According to DFT (PBEsol), Zr6AuZn (Pm-3) has a calculated energy band gap of 0.00 eV.

Measurements on unstrained Ba3SnO (Pm-3m) find a volume of 32.34 Å³/atom (diffraction). At the r2SCAN meta-GGA level, cubic antiperovskite Ba3SnO (-1.5% biaxial strain parallel to (001)) shows an atomic volume of 32.0 Å³/atom.

At the HSE12s level, HfFePd6 (P4/mmm) (-0.8% biaxial strain parallel to (001)) shows a mean density of states in a window of roughly ±0.2 eV centred on E_F of 0.183 states/eV per atom, a DOS spin polarization near E_F of 3.55 % and a largest single-site spin moment (m_max) of 4.088 μB.

At the r2SCAN meta-GGA level, TiTa2W4 (C2/m) shows a lattice parameter a of 10.14 Å, a b of 3.200 Å, a unit-cell edge length c of 7.200 Å, a mass density of 16.43 g/cm³, a mean distance to the closest neighbouring atom of 2.754 Å and an angle β between the conventional lattice vectors a and c of 97.57 °.

At the DFT-LDA level, CH3N3O2Se (P-1) (pressure: 4 GPa) shows a calculated direct gap E_g,dir of 3.412 eV.

At the DFT (PBEsol) level, Cr6Al2GaB6 (C2/m) shows a mean density of states in a window of roughly ±0.4 eV centred on E_F of 0.595 states/eV per atom.

At the MS2 level, cubic perovskite SrSiO3 (remark: doubtful) shows a hole effective mass (harmonic mean over directions) of 0.909 m0.

According to AM05, Ag3NO4 (P-43m) (remark: without LO-TO splitting) has a maximum zone-center phonon frequency (no LO-TO splitting) of 824 cm^-1.

At the r2SCAN meta-GGA level, TiVPd4 (C2/m) (remark: without LO-TO splitting) shows a maximum zone-center phonon frequency (no LO-TO splitting) of 263 cm^-1.

At the PET-MAD-S 1.6 (machine-learned potential) level, Sn2Zn2SeTe3 (Cm) shows a formation energy from the elements of -0.32 eV per atom.

At the TASK level, B19 TiAu (Pmma) (+0.75% uniaxial strain along [010]) shows a net spin moment of 0.76 μ_B/atom.

According to HSE06 hybrid DFT, L12 TiPt3 (+0.5% axial strain in the [001] direction) has an average Fermi velocity of 3.554 10⁵ m/s, an energy relative to the unstrained structure of 0.246 meV atom⁻¹ and a uniaxial tensile stress (negative in compression) of 1.139 GPa.

According to GW (G0W0@r²SCAN), Mg2Hg3SSe4 (R3m) has a calculated energy band gap of 0.54 eV.

At the DFT (PBEsol) level, GaB2As3 (Imm2) shows a formation energy from the elements of -0.01 eV per atom.

At the rVV10 level, UAu4Al (F-43m) shows a mean density of states in a window of roughly ±0.2 eV centred on E_F of 1.409 states/eV per atom, a DOS spin polarization near E_F of 84.39 % and a largest single-site spin moment (m_max) of 2.579 μB.

According to r2SCAN meta-GGA, In3B2As5 (Imm2) (-1.5% biaxial strain parallel to (100)) has a calculated energy band gap of 0.27 eV.

At the r2SCAN meta-GGA level, BaSrZrTaO6 (I-4m2) shows a mean density of states in a window of roughly ±0.4 eV centred on E_F of 0.196 states/eV per atom.

Experiment gives C22H14 (P-1) at ambient pressure an optical gap of 1.84 eV (single crystal, 20 K, transmission EELS). According to HSE06+D3, C22H14 (P-1) (pressure: 1 GPa) has a calculated direct gap E_g,dir of 1.113 eV.

Measurements on unstrained Ti3Ir (A15, Pm-3n) find a band gap of 0 eV (a metal, no gap). According to DFT (PBEsol), A15 Ti3Ir (+2.25% axial strain in the [110] direction) has a calculated energy band gap of 0.00 eV.

According to r2SCAN meta-GGA, Sc4BAs2 (I4/mmm) (on the lattice of Sc4BSb2) has a mean distance to the closest neighbouring atom of 2.505 Å and a ⟨d⟩ from the As site to its 9 NNs of 3.136 Å.

According to r2SCAN meta-GGA, RuAgCo (P3m1) (in the unit cell of RuIrCo) has a calculated energy band gap of 0.00 eV.

According to vdW-DF2, SrCrO2 (P4/mmm) (+2% biaxial strain parallel to (100)) has a largest single-site spin moment (m_max) of 3.152 μB.

According to MGGAC, AlBNP (C2/m) (in the unit cell of GaBNP) has a calculated direct gap E_g,dir of 2.705 eV.

According to r2SCAN meta-GGA, CuGa2PS2 (I-4m2) (+3% axial strain in the [001] direction) has an atomic volume of 19.4 Å³/atom.